DFT results

[rVV10] TiCu3LiS4 in P-43m: mean atomic volume = 19 Å3/atom
[DFT-HSE06] RhSn2 in I4/mcm: a-axis lattice constant = 6.317 Å, cell parameter along the c axis = 5.855 Å [observed: a = 6.41, c = 5.656 Å (diffraction)]